Calculated properties

| crystal | symmetry | system | method | remark | result | observed |
|---|---|---|---|---|---|---|
| tetragonal As2 Ho1 Ni4 | No. 136 | - | DFT-r2SCAN | - | density 9.49 g/cm³; states at Fermi level 0.70 per eV per atom | - |
| orthorhombic B4 Mn1 Mo2 | No. 71 | compare: mixture | PBEsol against the same mixture | - | energy in PBEsol above the mixture of its competing phases 131 meV per atom | - |
| Si: silicon with 1 P added and 3 Si removed, in charge state −1, structure b2b4ca | - | - | PBEsol | - | energy from the start -0.46 eV | - |
| alpha-Li3AlH6 | - | - | DFT-r2SCAN | - | volume 8.7 Å³/atom | volume 8.94 Å³/atom (diffraction) |
| orthorhombic Ga2 Nd1 Ni1(1 3 1) slab | No. 65 | - | RPBE | - | barrier to splitting adsorbed N2 in RPBE 1.61 eV; barrier to splitting gaseous N2 in RPBE 1.19 eV; energy of N2's fragments side by side in RPBE -0.71 eV; transition-state energy for splitting N2 in RPBE 1.19 eV; adsorption energy of whole N2 in RPBE -0.42 eV | - |
| calcite-type AlBO3 | No. 167 | - | G₀W₀@r2SCAN | - | least direct gap by G0W0 from r2SCAN 9.56 eV; excess of the least direct gap over the band gap by G0W0 from r2SCAN 0.13 eV | - |
| orthorhombic Nd1 Te3 Y1 | No. 63 | H interstitial (H(i)) | DFT-r2SCAN | 4f moments left out | binding energy of one added H atom -1.07 eV; volume that one added H atom takes up -4.4 Å³; change of the cell's net moment with one H atom added 0.00 μB | - |
| hexagonal Gd1 H1 Se1 | No. 187 | - | DFT-r2SCAN | - | calculated band gap 1.95 eV | - |
| hexagonal La1 Si2(20-21) slab | No. 191 | - | DFT-PBE | - | work function 3.76 eV | - |
| monoclinic Br6 In2 Na1 Y1 | No. 14 | - | DFT-r2SCAN | - | density 4.12 g/cm³; energy above competing phases -1 meV/atom; cohesive energy 3.33 eV/atom | - |
| orthorhombic O7 Sn2 Te1 | No. 20 | - | an optimally tuned hybrid (PBE-based, with a spin-orbit correction) | - | calculated excess of the least direct gap over the band gap, by the optimally tuned hybrid 0.22 eV | - |
| cubic Ga1 Mg1 Ni2(3 3 1) slab | No. 225 | NM calculation | DFT-r2SCAN | - | surface energy 1.50 J/m2 | - |